formula & symmetry & system & measured & functional & remark & result \\
\hline
Li$_9$NS$_3$ & Pm-3m, cubic & Vac$_{\mathrm{Li}}$ (q = 0) (8-fold site), 52-atom simulation cell & - & HSE & - & calculated widest gap near the Fermi level 3.575 eV; calculated gap between filled and empty levels 0.000 eV \\
F$_5$FeH$_2$K$_2$O & C2/c, monoclinic & Vac$_{\mathrm{F}}$ (q = 0) (site 3 of 3), 44-atom simulation cell & - & HSE & - & calculated widest gap near the Fermi level 1.894 eV; calculated gap between filled and empty levels 0.081 eV; net spin moment of the cell 19 μB; largest spin moment on one atom 4.245 μB \\
CsAuCdSe$_2$ (cesium gold cadmium selenide) & C2/m, monoclinic & Vac$_{\mathrm{Se}}$ (q = 0), 30-atom simulation cell & - & HSE & - & calculated widest gap near the Fermi level 2.632 eV; calculated gap between filled and empty levels 2.632 eV \\
Ca$_4$Bi$_6$O$_{13}$ (calcium bismuth oxide) & Pm, monoclinic & - & Ca4Bi6O13 (Amm2): band gap = 2.82 eV (powder, diffuse reflectance) & evGW0@r2SCAN & - & calculated widest gap near the Fermi level 3.114 eV; calculated gap between filled and empty levels 3.114 eV \\
Ca$_2$MgSe$_3$ (calcium magnesium selenide) & Immm, orthorhombic & As$_{\mathrm{Se}}$ (site 2 of 2), substituted fraction x = 1/15 & - & evGW0@r2SCAN & - & calculated widest gap near the Fermi level 1.584 eV; calculated gap between filled and empty levels 1.127 eV \\
Mg3BN3 & P4/mmm & Ga substituting for B, 1 in 8 & - & DD-PBE0 & doubtful & calculated widest gap near the Fermi level 1.522 eV \\
PbCdSe2 & R3m & P substituting for Se (3-fold site), 1 in 14 & - & HSE & - & calculated widest gap near the Fermi level 0.523 eV; calculated gap between filled and empty levels 0.400 eV; net spin moment of the cell 1 μB; largest spin moment on one atom 0.466 μB \\
Al$_2$SnO$_5$ (aluminum tin oxide) & Cmcm, orthorhombic & - & - & r2SCANh & - & calculated widest gap near the Fermi level 5.026 eV; calculated gap between filled and empty levels 5.026 eV \\
Pb4Sn3Se7 & C2/m & In substituting for Pb (site 2 of 2), 1 in 12 & - & HSE & - & calculated widest gap near the Fermi level 0.253 eV; calculated gap between filled and empty levels 0.000 eV \\
Ag$_3$NO$_3$Se & R3c, rhombohedral & - & - & HSE & - & calculated widest gap near the Fermi level 2.022 eV; calculated gap between filled and empty levels 2.022 eV \\
AsAu$_2$Cs$_4$Sb & Amm2, orthorhombic & Au$_{\mathrm{Sb}}$ (q = 0), 32-atom simulation cell & - & r2SCAN0 & - & calculated widest gap near the Fermi level 1.818 eV; calculated gap between filled and empty levels 1.818 eV \\
HgSeTe$_7$Zn$_7$ & Pm, monoclinic & Se$_{\mathrm{Te}}$ (q = 0) (site 7 of 7), 32-atom simulation cell & - & DD-r2SCANH+SOC & - & calculated widest gap near the Fermi level 1.257 eV; calculated gap between filled and empty levels 1.257 eV \\
TiSi2-type Al$_2$Ru & - & - & band gap = 0.3 eV (polycrystal, 95% dense, Arrhenius fit of resistivity above 500 K) & HISS & - & calculated widest gap near the Fermi level 0.754 eV; calculated gap between filled and empty levels 0.754 eV \\
GeLi$_2$MgTe$_4$ & I-4, tetragonal & - & - & HSE & - & calculated widest gap near the Fermi level 1.922 eV; calculated gap between filled and empty levels 1.922 eV \\
ScInN2 & P-4m2 & neutral F interstitial, 32-atom cell & - & HSE & - & calculated widest gap near the Fermi level 2.290 eV; calculated gap between filled and empty levels 0.000 eV \\
Mo$_3$SSe$_7$W & Pm, monoclinic & - & - & DD-PBE0 & - & calculated widest gap near the Fermi level 1.259 eV; calculated gap between filled and empty levels 1.259 eV \\